{"compound": "Ba2IrO4", "space_group": "I4/mmm, No. 139", "system": "keeping the Sr2IrO4 lattice", "method": "SevenNet-l3i5 (machine-learned potential)", "C44 [GPa]": 23.92, "Hill-averaged Poisson ratio": 0.372, "isotropic aggregate V_P [km s⁻¹]": 5.396, "transverse elastic wave velocity in the polycrystal [km s⁻¹]": 2.439, "Debye temperature (elastic) [K]": 337.7}
{"compound": "ordered Li0.5K0.5PbCl3", "space_group": "R3, No. 146", "method": "SevenNet-l3i5 (machine-learned potential)", "C44 [GPa]": 8.53, "Hill-averaged Poisson ratio": 0.350, "isotropic aggregate V_P [km s⁻¹]": 2.660, "transverse elastic wave velocity in the polycrystal [km s⁻¹]": 1.276, "Debye temperature (elastic) [K]": 136.6}
{"compound": "TaV2W2Si10", "space_group": "I4/mmm, No. 139", "method": "MACE-MPA-0 (machine-learned potential)", "C44 [GPa]": 149.8, "Hill-averaged Poisson ratio": 0.242, "isotropic aggregate V_P [km s⁻¹]": 7.497, "transverse elastic wave velocity in the polycrystal [km s⁻¹]": 4.374, "Debye temperature (elastic) [K]": 607.4}
{"compound": "In5GaAs4Sb2", "space_group": "P3m1, No. 156", "method": "PET-OMAD-S (machine-learned potential)", "C44 [GPa]": 20.73, "Hill-averaged Poisson ratio": 0.301, "empirical-model Hv [GPa]": 3.357, "isotropic aggregate V_P [km s⁻¹]": 3.741, "transverse elastic wave velocity in the polycrystal [km s⁻¹]": 1.994, "Debye temperature (elastic) [K]": 215.0}
{"compound": "ScAuNiGa", "space_group": "P63mc, No. 186", "method": "PET-OMat-S (machine-learned potential)", "C44 [GPa]": 43.63, "Hill-averaged Poisson ratio": 0.335, "isotropic aggregate V_P [km s⁻¹]": 4.343, "transverse elastic wave velocity in the polycrystal [km s⁻¹]": 2.162, "Debye temperature (elastic) [K]": 282.8}
{"compound": "Al7PSb6", "space_group": "I-4m2, No. 119", "method": "PET-MAD-S 1.6+D3(BJ) (machine-learned potential)", "C44 [GPa]": 40.29, "Hill-averaged Poisson ratio": 0.269, "empirical-model Hv [GPa]": 4.565, "isotropic aggregate V_P [km s⁻¹]": 4.848, "transverse elastic wave velocity in the polycrystal [km s⁻¹]": 2.724, "Debye temperature (elastic) [K]": 298.4}
{"compound": "Li3VO4", "space_group": "I4/mmm", "method": "PET-OMat-S (machine-learned potential)", "C44 [GPa]": 93.23, "Hill-averaged Poisson ratio": 0.169, "isotropic aggregate V_P [km s⁻¹]": 7.621, "transverse elastic wave velocity in the polycrystal [km s⁻¹]": 4.808, "Debye temperature (elastic) [K]": 773.0}
{"compound": "ordered CoNiGe0.5Si0.5", "space_group": "P4mm, No. 99", "system": "keeping the Pt2Ni2GeSi lattice", "method": "MACE-MPA-0 (machine-learned potential)", "C44 [GPa]": 41.22, "Hill-averaged Poisson ratio": 0.300, "isotropic aggregate V_P [km s⁻¹]": 4.421, "transverse elastic wave velocity in the polycrystal [km s⁻¹]": 2.364, "Debye temperature (elastic) [K]": 330.9}
{"compound": "Ce2ZnNiN", "space_group": "P4/mmm, No. 123", "method": "MACE-MPA-0 (machine-learned potential)", "C44 [GPa]": 20.23, "Hill-averaged Poisson ratio": 0.360, "isotropic aggregate V_P [km s⁻¹]": 4.027, "transverse elastic wave velocity in the polycrystal [km s⁻¹]": 1.883, "Debye temperature (elastic) [K]": 239.2}
{"compound": "TiCoPtAl", "space_group": "I-4m2, No. 119", "method": "EAM (force field)", "remark": "doubtful: it relaxed to a cell whose proportions differ from the given one's by over 8%", "C44 [GPa]": 77.40, "Hill-averaged Poisson ratio": 0.363, "isotropic aggregate V_P [km s⁻¹]": 5.149, "transverse elastic wave velocity in the polycrystal [km s⁻¹]": 2.385, "Debye temperature (elastic) [K]": 326.7}
{"compound": "MgHf2C", "space_group": "R3m", "method": "SevenNet-0 (machine-learned potential)", "C44 [GPa]": 18.63, "Hill-averaged Poisson ratio": 0.336}
{"compound": "Co5Cu3", "space_group": "R-3m, No. 166", "method": "EAM (force field)", "C44 [GPa]": 53.00, "Hill-averaged Poisson ratio": 0.326, "isotropic aggregate V_P [km s⁻¹]": 5.210, "transverse elastic wave velocity in the polycrystal [km s⁻¹]": 2.649, "Debye temperature (elastic) [K]": 393.2}
{"compound": "Sc4PSe3", "space_group": "I4/mmm, No. 139", "system": "keeping the Sc4AsSe3 lattice", "method": "SevenNet-0 (machine-learned potential)", "C44 [GPa]": 22.66, "Hill-averaged Poisson ratio": 0.300, "isotropic aggregate V_P [km s⁻¹]": 5.007, "transverse elastic wave velocity in the polycrystal [km s⁻¹]": 2.677, "Debye temperature (elastic) [K]": 324.0}
{"compound": "BaMgBi2", "space_group": "I4/mmm, No. 139", "method": "SevenNet-0 (machine-learned potential)", "C44 [GPa]": 9.80, "Hill-averaged Poisson ratio": 0.282, "isotropic aggregate V_P [km s⁻¹]": 2.343, "transverse elastic wave velocity in the polycrystal [km s⁻¹]": 1.291, "Debye temperature (elastic) [K]": 130.2}
{"compound": "Ca2In", "space_group": "P-62m", "system": "on the lattice of Sr2In", "method": "PET-OMAD-S (machine-learned potential)", "C44 [GPa]": 14.45, "Hill-averaged Poisson ratio": 0.217, "isotropic aggregate V_P [km s⁻¹]": 3.003, "transverse elastic wave velocity in the polycrystal [km s⁻¹]": 1.806, "Debye temperature (elastic) [K]": 175.8}
{"compound": "Ni2AuCuSn4", "space_group": "P-3m1", "method": "MACE-MPA-0 (machine-learned potential)", "C44 [GPa]": 42.39, "Hill-averaged Poisson ratio": 0.321, "isotropic aggregate V_P [km s⁻¹]": 3.798, "transverse elastic wave velocity in the polycrystal [km s⁻¹]": 1.949, "Debye temperature (elastic) [K]": 242.0}
{"compound": "Hf2RuNiBi2", "space_group": "I-42d, No. 122", "method": "SevenNet-0 (machine-learned potential)", "C44 [GPa]": 17.97, "Hill-averaged Poisson ratio": 0.412, "isotropic aggregate V_P [km s⁻¹]": 3.594, "transverse elastic wave velocity in the polycrystal [km s⁻¹]": 1.388, "Debye temperature (elastic) [K]": 168.9}
{"compound": "hexagonal diamond Si", "space_group": "P63/mmc", "method": "CHGNet 0.3.0 (machine-learned potential)", "C44 [GPa]": 46.73, "Hill-averaged Poisson ratio": 0.266, "empirical-model Hv [GPa]": 7.079, "isotropic aggregate V_P [km s⁻¹]": 8.006, "transverse elastic wave velocity in the polycrystal [km s⁻¹]": 4.520, "Debye temperature (elastic) [K]": 548.5, "experiment": "Si (Fd-3m): Vickers hardness 12 GPa, longitudinal speed of sound 9.04 km/s, transverse speed of sound 5.39 km/s (single crystal); Si (diamond cubic, Fd-3m): Poisson's ratio 0.28 (300 K, (100) orientation); Si (diamond, Fd-3m): Debye temperature 650 K (0 K)"}
{"compound": "LuVN2", "space_group": "P63/mmc", "system": "on the lattice of LuNbN2", "method": "DFT-PBEsol", "C44 [GPa]": 112.1, "Hill-averaged Poisson ratio": 0.192, "isotropic aggregate V_P [km s⁻¹]": 6.003, "transverse elastic wave velocity in the polycrystal [km s⁻¹]": 3.707, "Debye temperature (elastic) [K]": 540.4}
{"compound": "LiLuNiSn", "space_group": "F-43m, No. 216", "method": "DFT-PBEsol", "C44 [GPa]": 78.22, "Hill-averaged Poisson ratio": 0.214, "isotropic aggregate V_P [km s⁻¹]": 4.484, "transverse elastic wave velocity in the polycrystal [km s⁻¹]": 2.703, "Debye temperature (elastic) [K]": 351.8}
{"compound": "Ti2Co3Zn", "space_group": "R-3m, No. 166", "method": "SevenNet-l3i5 (machine-learned potential)", "C44 [GPa]": 46.87, "Hill-averaged Poisson ratio": 0.353, "isotropic aggregate V_P [km s⁻¹]": 6.138, "transverse elastic wave velocity in the polycrystal [km s⁻¹]": 2.923, "Debye temperature (elastic) [K]": 417.8}
{"compound": "InAl5As4Sb2", "space_group": "P3m1", "method": "SOGGA", "C44 [GPa]": 23.31, "Hill-averaged Poisson ratio": 0.306, "empirical-model Hv [GPa]": 4.165, "isotropic aggregate V_P [km s⁻¹]": 4.789, "transverse elastic wave velocity in the polycrystal [km s⁻¹]": 2.532, "Debye temperature (elastic) [K]": 286.3}
{"compound": "Zn4GaAlO7", "space_group": "P63/mmc, No. 194", "method": "MACE-MPA-0 (machine-learned potential)", "C44 [GPa]": 48.33, "Hill-averaged Poisson ratio": 0.355, "isotropic aggregate V_P [km s⁻¹]": 6.456, "transverse elastic wave velocity in the polycrystal [km s⁻¹]": 3.064, "Debye temperature (elastic) [K]": 455.9}
{"compound": "half-Heusler ZrPtPb", "method": "DFT (LDA)", "C44 [GPa]": 66.08, "Hill-averaged Poisson ratio": 0.317, "isotropic aggregate V_P [km s⁻¹]": 4.211, "transverse elastic wave velocity in the polycrystal [km s⁻¹]": 2.179, "Debye temperature (elastic) [K]": 261.4}
{"compound": "Cs2SnF6", "space_group": "Fm-3m, No. 225", "method": "DFT (LDA)", "C44 [GPa]": 9.20, "Hill-averaged Poisson ratio": 0.368, "isotropic aggregate V_P [km s⁻¹]": 2.875, "transverse elastic wave velocity in the polycrystal [km s⁻¹]": 1.313, "Debye temperature (elastic) [K]": 169.3}
{"compound": "Hf2VPt", "space_group": "P4/mmm, No. 123", "method": "DFT-r2SCAN", "remark": "doubtful: differences from other cells or methods may come from unequal k-meshes, smearings or other settings", "C44 [GPa]": 74.69}
{"compound": "YbHg2P2", "space_group": "P-3m1, No. 164", "method": "DFT-r2SCAN", "C44 [GPa]": 17.05, "Hill-averaged Poisson ratio": 0.322, "isotropic aggregate V_P [km s⁻¹]": 3.199, "transverse elastic wave velocity in the polycrystal [km s⁻¹]": 1.641, "Debye temperature (elastic) [K]": 194.6}
{"compound": "Sc2PtAl4Sn2", "space_group": "I4/mmm, No. 139", "method": "SevenNet-0 (machine-learned potential)", "C44 [GPa]": 7.54, "Hill-averaged Poisson ratio": 0.406, "isotropic aggregate V_P [km s⁻¹]": 4.147, "transverse elastic wave velocity in the polycrystal [km s⁻¹]": 1.647, "Debye temperature (elastic) [K]": 204.2}
{"compound": "HfTa2CrC3", "space_group": "R3m, No. 160", "method": "PET-OMat-S (machine-learned potential)", "C44 [GPa]": 106.3, "Hill-averaged Poisson ratio": 0.267, "isotropic aggregate V_P [km s⁻¹]": 5.660, "transverse elastic wave velocity in the polycrystal [km s⁻¹]": 3.190, "Debye temperature (elastic) [K]": 461.7}
{"compound": "CaSbAsO6", "space_group": "P-31m", "method": "MACE-MPA-0 (machine-learned potential)", "C44 [GPa]": 42.67, "Hill-averaged Poisson ratio": 0.279, "isotropic aggregate V_P [km s⁻¹]": 6.222, "transverse elastic wave velocity in the polycrystal [km s⁻¹]": 3.443, "Debye temperature (elastic) [K]": 485.6}
{"compound": "ordered Mg0.8Cd0.2Se0.4Te0.6", "space_group": "R3m, No. 160", "method": "PET-OMat-S (machine-learned potential)", "C44 [GPa]": 10.73, "Hill-averaged Poisson ratio": 0.344, "isotropic aggregate V_P [km s⁻¹]": 3.741, "transverse elastic wave velocity in the polycrystal [km s⁻¹]": 1.822, "Debye temperature (elastic) [K]": 192.1}
{"compound": "AgNi2AlTe4", "space_group": "I-42m, No. 121", "system": "keeping the AgZn2AlTe4 lattice", "method": "MACE-MPA-0 (machine-learned potential)", "C44 [GPa]": 22.42, "Hill-averaged Poisson ratio": 0.247, "isotropic aggregate V_P [km s⁻¹]": 3.233, "transverse elastic wave velocity in the polycrystal [km s⁻¹]": 1.874, "Debye temperature (elastic) [K]": 197.7}